[GGA-PBE] NbV2WSi8 (space group #47), P = 8 GPa: volume = 13.0 Å3/atom
[GGA-PBEsol] Ga2NAs (space group #115): volume = 16.4 Å3/atom
[SevenNet-l3i5 (machine-learned potential)] La2FeAlO6 (space group #148), -1.5% biaxial strain parallel to (0001): volume = 11.5 Å3/atom
[GGA-PBEsol] ZrSiC2 (space group P3m1), P3m1 order with 38% unlike pairs: volume = 13.2 Å3/atom
[LDA] trigonal Te (space group P3121), +2% uniaxial strain along [1-100]: volume = 31.6 Å3/atom; vs experimental value: unstrained Te (P3221): volume = 33.77 Å³/atom (diffraction)
[PBEsol+D3(BJ)] AuIn2 (space group #225), +0.5% biaxial strain parallel to (001): volume = 22.5 Å3/atom; vs experimental value: unstrained AuIn2 (Fm-3m): volume = 22.91 Å³/atom (diffraction)
[MACE-MPA-0 (machine-learned potential)] SnSiO4 (space group P63): volume = 19.8 Å3/atom
[PET-MAD-S 1.6 (machine-learned potential)] RhCu (space group #65), P = 12 GPa: volume = 12.2 Å3/atom